Simulation summary

With MACE-MPA-0 (machine-learned potential), we obtain for NiAs2O6 in P-31m (+1% biaxial strain in the (0001) plane) a volume per atom of 10.4 Å³/atom.
Calculations on Hf5Ga3 in P6_3/mcm ((0001) in-plane biaxial strain of +1.2%) with PBEsol yield a volume per atom of 19.3 Å³/atom. Experiment gives unstrained Hf5Ga3 (P63/mcm) a volume of 19.48 Å³/atom (diffraction).